Calculated properties

In experiments on Ag2MoO4 (Fd-3m), the formation enthalpy is -840.9 kJ/mol. When beta-silver(I) molybdate is calculated with r2SCAN+U, the E_form is -1.23 eV per atom. When monoclinic gallium molybdenum oxide GaMoO3 (C2/m) is calculated with r2SCAN+U, the mass per unit volume is 5.91 g/cc and the formation energy with respect to competing phases is -9 meV/atom. We ran r²SCAN on RbTaN2 (Pna21) and found that its magnetic moment is 0.00 μ_B/atom. We ran r²SCAN on tetragonal zirconium aluminum silicide ZrAl2Si (I4/mmm) and found that its magnetic moment is 0.00 μ_B/atom. Experiment gives ZnSnP2 (sphalerite, F-43m) an electronic permittivity of 8.3. We ran r²SCAN on orthorhombic zinc tin diphosphide (Pmc21) and found that its r2SCAN-calculated ε_inf is 10.18. We ran r2SCAN+rVV10 on the (210) surface plane of cubic cesium sodium molybdenum oxide CsNaMoO4 (F-43m) (remark: perhaps lowered by a distortion) and found that its surface energy per unit area is 0.25 J/m². We ran r2SCAN+rVV10 on trigonal In3SbSe3 (P3m1) and found that its bulk modulus B0 is 26 GPa. We ran r2SCAN+rVV10, against HSE06's band edges on hydrogen at an interstitial site (H(i)) in rhombohedral Mg2SnTe2I2 (R-3m) and found that its EC − ED is 0.73 eV, its EA − EV is 0.32 eV, its deepest defect level measured from the nearest band edge is 0.32 eV and its H⁺ interstitial formation energy at the valence band edge is 1.65 eV. When trigonal titanium indium gallium boride Ti7In2Ga2B8 (P-3m1) is calculated with r²SCAN, the mass per unit volume is 5.67 g/cc, the formation energy with respect to competing phases is 45 meV/atom, the cohesive energy is 5.70 eV per atom and the N(EF) is 0.32 per eV per atom. We ran r²SCAN on LaRhGe2 (Cmcm) and found that its G-modulus is 43 GPa and its Young's modulus E is 114 GPa. When monoclinic NaSbOF4 (C2/c) is calculated with HSE06, the calculated smallest direct gap is 5.49 eV and the calculated band gap including spin-orbit coupling is 5.50 eV. We ran PBEsol on ScPt2Al (Fm-3m) and found that its E_form is -1.11 eV per atom. We ran PBEsol on the (170) surface plane of orthorhombic intermetallic Nd2NiSn (Cmcm) (NSP calculation) and found that its WF is 3.13 eV. When the (10-12) surface plane of trigonal neodymium hafnium nitride Nd2HfN3 (P-3m1) is calculated with r²SCAN (remark: on (10−12), with the saddle 0.37 eV below the gas), the r2SCAN E_act for surface dissociation of NH3 (gas-phase initial state) is 0.00 eV. We ran HSE06 on AsO2 (Pnma) and found that its calculated energy band gap is 5.53 eV. When V2(BF4)F6 (P1) is calculated with r2SCAN+U+rVV10, the largest atomic magnetic moment is 1.48 Bohr magnetons, the spontaneous magnetization is 0.00 T and the energy by which FM order is favored over the best competing order is -1 meV per magnetic atom. When Mg3CdSc8Se16 (P-4m2) is calculated with r2SCAN+rVV10, the magnetic moment is 0.00 μ_B/atom. When the (001) surface plane of monoclinic Ga7BN8 (Cm) is calculated with r²SCAN, the surface energy per unit area is 1.56 J/m². We ran r2SCAN+rVV10 on the (0001) surface plane of rhombohedral potassium sodium lithium antimonide KNaLi4Sb2 (R-3m) (remark: may be polar) and found that its surface energy per unit area is 0.55 J/m². When the (112) surface plane of tetragonal intermetallic Rh2NbSn (I4/mmm) is calculated with learned potential, on a structure that it relaxed and DFT didn't, the CO adsorption energy from a machine learning potential (structure relaxed with that potential, not DFT) is -1.42 eV. We ran HSE06 with spin-orbit coupling where it matters, averaged at 300 K, over all directions on MgZnBe2Te4 (I-4) and found that its average effective mass of holes with the HSE06 hybrid functional is 0.51 m_0. We ran r²SCAN on the (110) surface plane of cubic intermetallic Pd3Ag (Pm-3m) and found that its surface energy per unit area is 1.60 J/m². When VReTe2O12 (P21) is calculated with HSE06, the calculated energy band gap is 2.94 eV. We ran r²SCAN on Ta3VN4 (P-6m2) and found that its mass per unit volume is 13.13 g/cc, its formation energy with respect to competing phases is 54 meV/atom, its cohesive energy is 7.27 eV per atom and its N(EF) is 0.04 per eV per atom. We ran r²SCAN on Ta4Si3O16 (I-43m) and found that its magnetic moment is 0.00 μ_B/atom. When rhombohedral ScSb4Te2 (R-3m) is calculated with r2SCAN+D4, the magnetic moment is 0.00 μ_B/atom. When monoclinic SrMn3(P2O7)2 (P21/c) is calculated with r2SCAN+U (remark: the magnetic order is undecided), the magnetic moment is 0.23 μ_B/atom. We ran r2SCAN+D4 on trigonal lutetium carbide Lu2C (P-3m1) (remark: the magnetic order is undecided) and found that its magnetic moment is 0.08 μ_B/atom. When rhombohedral strontium lanthanum oxide SrLa2O4 (R-3m) (element: O, temperature: 1200, vacancies: 2) is calculated with PET-MAD corrected by r2SCAN+U, by classical dynamics, the base-10 logarithm of the oxygen tracer diffusivity D* (or its upper bound) at 1200 K and 2% vacancies on the O sublattice, by MD using a DFT-corrected machine-learning potential is -7.02 cm²/s, the log₁₀ σ_O (ionic, 1200 K, 2% of O sites vacant, value or upper limit) is -1.37 log₁₀ of S/cm and the Arrhenius barrier E_act for O diffusion at a vacancy fraction of 2% on O sites, by MD with a DFT-corrected force field is 0.77 eV. When tetragonal NaLiGa2Ge2Se8 (P-4) is calculated with r2SCAN+rVV10, the magnetic moment is 0.00 μ_B/atom. When the (001) surface plane of orthorhombic lithium calcium aluminum silicide LiCa2AlSi2 (Pmc21) is calculated with r²SCAN, the surface energy per unit area is 0.99 J/m². We ran r²SCAN on orthorhombic thallium rhenium oxide TlReO3 (Cmcm) and found that its mean atomic volume is 15.6 Å³/atom.